orthorhombic DyGeIr in Pnma was studied in DFT (r2SCAN) (remark: 4f moments left out), where its magnetic moment equals 0.00 μ_B/atom.
Within DFT (r2SCAN), orthorhombic Rh₃TiZr₂ in Immm is found to have a magnetic moment of 0.00 μ_B/atom.
Within optB86b-vdW, rhombohedral Br₂SeSn₂ in R-3m is found to have a magnetic moment of 0.00 μ_B/atom.
NaIn7Si4F24 in P-43m was studied in PBE0, where its magnetic moment equals 0.00 μ_B/atom.
Sr3Se2O9 in P63/mmc was studied in DFT (r2SCAN), where its magnetic moment equals 0.00 μ_B/atom.
Within DFT (r2SCAN), orthorhombic LaMg₃Ru in Pnma is found to have a magnetic moment of 0.00 μ_B/atom.
Within DFT (r2SCAN), Cs8Mg3Cd(SeO4)8·24H2O in P-1 is found to have a magnetic moment of 0.00 μ_B/atom.
NdNi4In in F-43m was studied in DFT (r2SCAN) (remark: 4f moments left out), where its magnetic moment equals 0.00 μ_B/atom.
MgCdTe2 in I-42d was studied in r²SCAN+rVV10, where its magnetic moment equals 0.00 μ_B/atom.
orthorhombic ScYZn in Pnma was studied in DFT (r2SCAN), where its magnetic moment equals 0.00 μ_B/atom.
Within DFT (r2SCAN), orthorhombic AlO₃Yb (remark: the magnetic order is undecided) is found to have a magnetic moment of 0.20 μ_B/atom. Experiment gives AlO3Yb (Pnma) a saturation moment per atom of 0.76 μB (2 K, angle-dependent magnetisation at 5 T).
orthorhombic IrPTe in Pbca was studied in DFT (r2SCAN), where its magnetic moment equals 0.00 μ_B/atom.
Within r²SCAN+U, triclinic MgO₈V₄ in P-1 (remark: the magnetic order is undecided) is found to have a magnetic moment of 0.00 μ_B/atom.
Within HSE06+D3, monoclinic CdPSbSn in Cc is found to have a magnetic moment of 0.00 μ_B/atom.
Ba3Ag11 in Immm was studied in DFT (r2SCAN), where its magnetic moment equals 0.00 μ_B/atom.
Within r²SCAN+D4, La3C2 in R-3m is found to have a magnetic moment of 0.00 μ_B/atom.
Ba3Bi2O6 in I4/mmm was studied in DFT (r2SCAN), where its magnetic moment equals 0.00 μ_B/atom.
tetragonal AgHg₂InTe₄ in I-42m was studied in r²SCAN+rVV10, where its magnetic moment equals 0.00 μ_B/atom.
Within DFT (r2SCAN), 2H-AlAuO₂ in P6₃/mmc is found to have a magnetic moment of 0.00 μ_B/atom.
orthorhombic AlRhTa in Pnma was studied in DFT (r2SCAN), where its magnetic moment equals 0.00 μ_B/atom.
monoclinic O₁₂Si₅Tl₄ in C2/c was studied in PBE0, where its magnetic moment equals 0.00 μ_B/atom.
orthorhombic CuMg₃Rh₂ in Cmmm was studied in r²SCAN+rVV10, where its magnetic moment equals 0.00 μ_B/atom.
Within r²SCAN+U, orthorhombic O₇Ta₂U in Imma is found to have a magnetic moment of 0.00 μ_B/atom.
Bi3TaO7 in C2221 was studied in hybrid DFT (HSE06), where its magnetic moment equals 0.00 μ_B/atom.
Within r²SCAN+rVV10, monoclinic In₂Sb₄SnZn in Pc is found to have a magnetic moment of 0.00 μ_B/atom.
DyZnPO in R-3m was studied in DFT (r2SCAN) (remark: 4f moments left out), where its magnetic moment equals 0.00 μ_B/atom.
monoclinic Ba₁₇Ca₉NaO₂₇ in Cm was studied in PBE0 (remark: the magnetic order is undecided), where its magnetic moment equals 0.02 μ_B/atom.
trirutile Fe₂O₆Te was studied in r²SCAN+U, where its magnetic moment equals 0.00 μ_B/atom.
Within DFT (r2SCAN), tetradymite Bi₂STe₂ is found to have a magnetic moment of 0.00 μ_B/atom.
BiInS2 in R-3m was studied in r²SCAN+rVV10, where its magnetic moment equals 0.00 μ_B/atom.
Within DFT (r2SCAN), rhombohedral FLuS in R-3m is found to have a magnetic moment of 0.00 μ_B/atom.
Within r²SCAN+rVV10, InTe2 in Pnnm is found to have a magnetic moment of 0.00 μ_B/atom.